| Compound | Space group | Case | Method | Remark | Result | measured |
|---|---|---|---|---|---|---|
| B3 C3 Ce1 | R3m | +3% biaxial strain in the (0001) plane, other dimensions held | PBEsol | doubtful | density of states N(E) averaged over approximately E_F ± 0.2 eV 0.627 states/eV per atom; degree of spin polarisation around E_F 53.63 %; maximum site-projected spin moment 0.361 Bohr magnetons | - |
| Al2 Cu1 Zr1 | P4/nmm | - | PBEsol | - | cell volume per atom 16.3 Å3/atom | - |
| O7 Sr2 Ta1 V1 | Cmcm | - | PBE+U | - | cell volume per atom 13.4 Å3/atom | - |
| L12 Pt3Sn | Pm-3m | at 2.5 GPa | PBE | - | density of states N(E) averaged over approximately E_F ± 0.2 eV 0.295 states/eV per atom; ⟨v_F⟩ 3.145 10⁵ m/s | - |
| Ga1 In2 P3 | P3m1 | - | LDA | - | hole effective mass (harmonic mean over directions) 0.137 m_e | - |
| delafossite AgAlO2 | R-3m | - | SevenNet-0 (machine-learned potential) | without LO-TO splitting | highest Γ-point phonon frequency 629 cm-1 | highest zone-centre phonon 711 cm⁻¹ (3-layer polytype, powder, Raman) |
| Pd3 Rb2 S4 | Fmmm | on the lattice of Rb2Pt3S4 | PBEsol | - | calculated E_g (direct) 1.228 eV | - |
| C7 Hf2 Ta5 | I4/mmm | - | PBE | - | cell length a 3.200 Å; cell length c 31.59 Å; crystal density 13.82 g cm⁻³; average nearest-neighbor distance ⟨d_NN⟩ 2.244 Å; distance from hafnium to the closest atom in its first coordination shell 2.263 Å; longest Hf–X distance (X = first-shell neighbor) 2.289 Å | - |
| Mg1 O1 P4 Sc4 | P-43m | - | PBEsol | - | cell volume per atom 18.5 Å3/atom | - |
| awaruite (FeNi3) | - | +0.5% uniaxial strain along [001] | r2SCAN | - | net magnetization 1.32 μ_B/atom | unstrained FeNi3 (Cu3Au type, Pm-3m): saturation moment per atom 1.2 μB (0 K, ordered state) |
| Cd4 Mg2 S5 Se1 | P3m1 | - | PBEsol | - | single-crystal elastic constant C13 40.88 GPa; single-crystal elastic constant C33 92.76 GPa; single-crystal elastic constant C44 14.98 GPa; Poisson's ratio (Voigt–Reuss–Hill average) 0.365; polycrystalline longitudinal sound velocity 4.413 km/s; transverse acoustic velocity v_T in polycrystalline form 2.036 km/s | - |
| Nb1 Ti1 | I41/amd | - | PBE | doubtful: it includes the strain energy of another functional's geometry | energy difference ΔE with respect to the Cmmm ordered configuration 0.205 meV/atom | - |
| zinc-blende InAs | - | - | PBE | without LO-TO splitting | highest Γ-point phonon frequency 200 cm-1 | highest zone-centre phonon 217 cm⁻¹ (at room temperature, by Raman scattering) |
| Pb1 S1 Se1 Sn1 | Pmm2 | -2.25% biaxial strain in the (001) plane | PBE | - | calculated bandgap energy 0.00 eV | - |
| Ge5 Pb1 | I-4m2 | - | PET-MAD-S 1.6 (machine-learned potential) | - | cell volume per atom 26.0 Å3/atom | - |
| Mo1 Se6 Ta3 | R3 | - | PET-OMAD-S (machine-learned potential) | - | softest optical mode frequency at q = 0 (negative if unstable) 88.79 cm-1 | - |